{"compound": "MnPt3O6", "space_group": "Cmmm", "method": "r2SCAN meta-GGA", "remark": "not the ground state", "lattice constant a [Å]": 7.142, "lattice constant b [Å]": 10.03, "lattice constant c [Å]": 3.187}
{"compound": "AlBNP", "space_group": "P3m1", "method": "HSE06 hybrid DFT", "lattice constant a [Å]": 3.150, "lattice constant c [Å]": 5.298, "density [g/cm³]": 3.019, "mean distance to the nearest neighbour [Å]": 1.765, "shortest distance between two atoms [Å]": 1.596}
{"compound": "HgZn2Se2Te", "space_group": "P3m1", "method": "HSE06 hybrid DFT", "lattice constant a [Å]": 4.249, "lattice constant c [Å]": 10.39, "density [g/cm³]": 6.305, "mean distance to the nearest neighbour [Å]": 2.520, "shortest distance between two atoms [Å]": 2.457}
{"compound": "Bi5SbS2Te7", "space_group": "Cm", "method": "r²SCAN+D3(BJ)", "lattice constant a [Å]": 20.88, "lattice constant b [Å]": 4.287, "lattice constant c [Å]": 14.11, "density [g/cm³]": 7.171, "mean distance to the nearest neighbour [Å]": 2.945, "β of the conventional cell [°]": 128.8}
{"compound": "Sn3Si5C3Ge5", "space_group": "Pm", "method": "r2SCAN meta-GGA", "lattice constant a [Å]": 6.589, "lattice constant b [Å]": 3.758, "lattice constant c [Å]": 12.57}
{"compound": "FePtPdNi5", "space_group": "Amm2", "system": "Au_Pt, 1 in 4", "method": "DFT (PBEsol)", "lattice constant a [Å]": 3.588, "lattice constant b [Å]": 7.193, "lattice constant c [Å]": 7.316, "mean distance from the doped site to its 12 nearest neighbours [Å]": 2.608, "change in volume per atom [%]": 0.412}
{"compound": "MgLaPdSi2", "space_group": "I-4m2", "method": "r2SCAN meta-GGA", "lattice constant a [Å]": 4.224, "lattice constant c [Å]": 10.84, "density [g/cm³]": 5.596, "mean distance to the nearest neighbour [Å]": 2.636, "shortest distance between two atoms [Å]": 2.380}
{"compound": "TiMoSi3C5", "space_group": "P3m1", "system": "Nb_Mo, 1 in 4", "method": "r2SCAN meta-GGA", "lattice constant a [Å]": 3.146, "lattice constant c [Å]": 13.39, "mean distance from the doped site to its 4 nearest neighbours [Å]": 2.127, "change in volume per atom [%]": 0.580}
{"compound": "YAgTe2", "space_group": "P-3m1", "method": "HSE06 hybrid DFT", "lattice constant a [Å]": 4.347, "lattice constant c [Å]": 7.048, "density [g/cm³]": 6.506, "mean distance to the nearest neighbour [Å]": 3.059, "mean distance from Te to its 6 nearest neighbours [Å]": 3.067, "observed": "YAgTe2 (trigonal, CuScS2 type, P3m1): density = 6.6 g/cm³ (X-ray)"}
{"compound": "Sn4Ge5Si7", "space_group": "Cm", "system": "P_Si (site 1 of 7), 1 in 14", "method": "r2SCAN meta-GGA", "lattice constant a [Å]": 27.73, "lattice constant b [Å]": 4.085, "lattice constant c [Å]": 7.098, "mean distance from the doped site to its 4 nearest neighbours [Å]": 2.519, "change in volume per atom [%]": -0.114}
{"compound": "Ca5Au2Sn", "space_group": "Fmmm", "system": "Zn_Au, 1 in 8", "method": "r2SCAN meta-GGA", "lattice constant a [Å]": 11.18, "lattice constant b [Å]": 11.23, "lattice constant c [Å]": 14.91, "mean distance from the doped site to its 9 nearest neighbours [Å]": 3.114, "change in volume per atom [%]": 0.445}
{"compound": "ScGa3Al3N7", "space_group": "Cm", "system": "S_N (site 3 of 7), 1 in 21", "method": "HSE06 hybrid DFT", "lattice constant a [Å]": 10.63, "lattice constant b [Å]": 3.205, "lattice constant c [Å]": 9.646, "mean distance from the doped site to its 4 nearest neighbours [Å]": 2.273, "change in volume per atom [%]": 3.043}
{"compound": "SrAuAs", "space_group": "P-6m2", "method": "r2SCAN meta-GGA", "lattice constant a [Å]": 4.481, "lattice constant c [Å]": 12.85, "density [g/cm³]": 8.013, "mean distance to the nearest neighbour [Å]": 2.837, "shortest distance between two atoms [Å]": 2.587}
{"compound": "Nb2SSe3", "space_group": "P-6m2", "method": "r²SCAN+D3(BJ)", "lattice constant a [Å]": 3.427, "lattice constant c [Å]": 25.48}
{"compound": "In3B3P5As", "space_group": "P3m1", "system": "Al_In (site 2 of 3), 1 in 9", "method": "r2SCAN meta-GGA", "lattice constant a [Å]": 3.667, "lattice constant c [Å]": 18.91, "mean distance from the doped site to its 4 nearest neighbours [Å]": 2.311, "change in volume per atom [%]": -1.398}
{"compound": "BaLaF5", "space_group": "C2/c", "system": "Y_Ba, 1 in 6", "method": "r2SCAN meta-GGA", "lattice constant a [Å]": 4.459, "lattice constant b [Å]": 16.59, "lattice constant c [Å]": 6.083, "mean distance from the doped site to its 8 nearest neighbours [Å]": 2.364, "change in volume per atom [%]": -2.799}
{"compound": "Ga6AlP3As4", "space_group": "Cm", "system": "Ti_Ga (site 3 of 6), 1 in 18", "method": "r2SCAN meta-GGA", "lattice constant a [Å]": 6.833, "lattice constant b [Å]": 3.946, "lattice constant c [Å]": 22.75, "mean distance from the doped site to its 4 nearest neighbours [Å]": 2.481, "change in volume per atom [%]": 0.589}
{"compound": "CaAl2O4", "space_group": "P2_1/m", "system": "Sn_Ca, 1 in 4", "method": "HSE06 hybrid DFT", "lattice constant a [Å]": 5.573, "lattice constant b [Å]": 3.775, "lattice constant c [Å]": 7.141, "mean distance from the doped site to its 7 nearest neighbours [Å]": 2.511, "change in volume per atom [%]": 2.091}
{"compound": "HZn2BO4", "space_group": "P2_1", "method": "r2SCAN meta-GGA", "lattice constant a [Å]": 5.669, "lattice constant b [Å]": 4.921, "lattice constant c [Å]": 6.806, "observed": "a = 5.731, b = 4.952, c = 6.881 Å (single crystal, 293 K, single-crystal X-ray diffraction, on the paper's own axes)"}
{"compound": "ZrSe3", "space_group": "P2_1/m", "system": "Pt_Zr, 12.5% Pt", "method": "r²SCAN+rVV10", "lattice constant a [Å]": 5.339, "lattice constant b [Å]": 3.807, "lattice constant c [Å]": 9.648, "mean distance from the doped site to its 8 nearest neighbours [Å]": 2.853, "change in volume per atom [%]": 1.348}
{"compound": "Ca4LaY3Te8", "space_group": "R-3m", "system": "Se substituting for Te (next to 3 Ca, 1 La and 2 Y), 1 in 16", "method": "r2SCAN meta-GGA", "lattice constant a [Å]": 8.819, "lattice constant c [Å]": 21.98, "mean distance from the doped site to its 6 nearest neighbours [Å]": 3.011, "change in volume per atom [%]": -1.189}
{"compound": "wurtzite BP", "space_group": "P6_3mc", "system": "Au_B, 1 in 36", "method": "r2SCAN meta-GGA", "lattice constant a [Å]": 3.206, "lattice constant c [Å]": 5.349, "mean distance from the doped site to its 4 nearest neighbours [Å]": 2.266, "change in volume per atom [%]": 1.993}
{"compound": "CaPtAs", "space_group": "P-6m2", "method": "r2SCAN meta-GGA", "lattice constant a [Å]": 4.201, "lattice constant c [Å]": 12.66}
{"compound": "Ca3Mg2Al", "system": "(110) slab, about 11 Å thick", "method": "DFT (PBEsol)", "lattice constant a [Å]": 5.402, "lattice constant b [Å]": 11.58, "mean distance to the nearest neighbour [Å]": 3.219, "height between the outermost atoms [Å]": 8.512}
{"compound": "AuAg2S2", "space_group": "I4/mmm", "method": "r2SCAN meta-GGA", "lattice constant a [Å]": 3.640, "lattice constant c [Å]": 15.66, "density [g/cm³]": 7.630, "mean distance to the nearest neighbour [Å]": 2.417, "shortest distance between two atoms [Å]": 2.313}
{"compound": "K4Na2AsBi", "space_group": "P-6m2", "method": "r2SCAN meta-GGA", "lattice constant a [Å]": 5.530, "lattice constant c [Å]": 10.83}
{"compound": "Zr3IrN", "space_group": "Cmcm", "method": "r2SCAN meta-GGA", "lattice constant a [Å]": 3.318, "lattice constant b [Å]": 11.53, "lattice constant c [Å]": 8.862}
{"compound": "WMo2Se2Te4", "space_group": "P-6m2", "method": "r²SCAN+rVV10", "lattice constant a [Å]": 3.451, "lattice constant c [Å]": 21.53}
{"compound": "Ag3Sn4", "space_group": "C2/m", "method": "r2SCAN meta-GGA", "lattice constant a [Å]": 13.26, "lattice constant b [Å]": 4.431, "lattice constant c [Å]": 5.877, "density [g/cm³]": 8.078, "mean distance to the nearest neighbour [Å]": 2.862, "β of the conventional cell [°]": 108.1}
{"compound": "Ge2Si3C5", "space_group": "P1", "system": "Bi_Ge (next to 1 C), 1 in 8", "method": "r2SCAN meta-GGA", "lattice constant a [Å]": 3.036, "lattice constant b [Å]": 4.511, "lattice constant c [Å]": 8.701, "mean distance from the doped site to its nearest neighbour [Å]": 2.405, "change in volume per atom [%]": 1.984}
{"compound": "SrZrO3", "space_group": "Pnma", "method": "HSE06 hybrid DFT", "lattice constant a [Å]": 5.826, "lattice constant b [Å]": 8.191, "lattice constant c [Å]": 5.779, "observed": "a = 4.101 Å (perovskite, on the paper's own axes)"}
{"compound": "K2OsBr6", "space_group": "I4/m", "method": "r2SCAN meta-GGA", "lattice constant a [Å]": 7.160, "lattice constant c [Å]": 10.85}